Task: estimate the PET-MAD-S 1.6 (machine-learned potential) result for Hg₂S₂Te₃Zn₃ in Imm2.
Answer: polycrystalline shear modulus in the Voigt-Reuss-Hill approximation 19.94 GPa, Hill Young's modulus EH 52.99 GPa, VRH Poisson's ratio 0.329, longitudinal wave velocity of the polycrystalline aggregate 3.504 km/s, polycrystalline transverse sound velocity 1.771 km/s and Debye temperature (elastic) 196.4 K

Q: What does TM give for F₆NO₂Pt in Cmmm (at 2 GPa)?
A: The magnetic moment is 0.10 Bohr magnetons per atom.

Q: What does DFT-PBEsol give for the Ti-Au-Zn compound TiAuZn in P6₃/mmc?
A: The formation enthalpy is -0.36 eV/atom.

Q: What does DFT-HSE06 give for Sc5Co4Pt in P4/mmm?
A: The compression modulus is 90 GPa.

Q: What does HSE06+D3(BJ) give for Hf₄S₆Se₄Ti in P3m1?
A: The theoretical energy band gap is 0.95 eV.

Task: estimate the DFT-HSE06 result for the Ca-Sc-Cu-Ga compound CaScCu₂Ga₂ in P3̄m1.
Answer: theoretical energy band gap 0.00 eV

Q: What does PBEsol+D3(BJ) give for CCsFO₃Sr in P6̄m2 (remark: doubtful)?
A: The hole conductivity effective mass (directional harmonic mean) is 1.949 m_e.

As measured, CSi (cubic, F-43m) at ambient pressure has a smallest direct gap of 6.0 eV (300 K).
Task: estimate the DFT-PBEsol result for 4H-CSi (at 5 GPa).
Answer: theoretical smallest valence-to-conduction band gap at the same k-point 3.244 eV

Task: estimate the DFT (LDA) result for Mg₂O₃SZr in Cm.
Answer: energy relative to the composition-weighted average of Mg₂ZrO₄ and Mg₂ZrS₄ in their C2/m forms 52.93 meV atom⁻¹

Q: What does MACE-MPA-0 (machine-learned potential) give for aluminum sulfide (Al₂S₃) in Pbcn (on the lattice of Ga2S3) (remark: doubtful: it relaxed to a cell whose proportions differ from the given one's by over 8%)?
A: The lowest zone-center optical phonon frequency (negative if imaginary) is -107.0 1/cm.

Q: What does PBEsol+U give for lithium ruthenium fluoride (LiRuF₆) in P312?
A: The volume is 12.0 Å^3/atom.

In the lab, As2CdGe (I-42d) shows a highest zone-centre phonon of 274 cm⁻¹ (at room temperature, by Raman scattering, on a slice of an ingot).
Q: What does MACE-MPA-0+D3(BJ) (machine-learned potential) give for chalcopyrite As₂CdGe (-1.5% uniaxial strain along [110]) (remark: without LO-TO splitting)?
A: The top zone-centre optical mode is 252 1/cm.

Task: estimate the rSCAN result for AlGa₂InPSb₃ in Cm (remark: doubtful: it includes the strain energy of another functional's geometry).
Answer: formation enthalpy -0.26 eV/atom

Task: estimate the MACE-MPA-0 (machine-learned potential) result for Cl₄I₂Rb₂Se in I4/m (remark: without LO-TO splitting).
Answer: top zone-centre optical mode 249 1/cm

Q: What does HSE12s give for cesium silver bromide (CsAgBr₂) in R3̄m (on the lattice of RbAgBr2)?
A: The theoretical energy band gap is 3.82 eV.

Task: estimate the MS0 result for Al₃AsInSb₃ in R3m.
Answer: theoretical smallest valence-to-conduction band gap at the same k-point 0.742 eV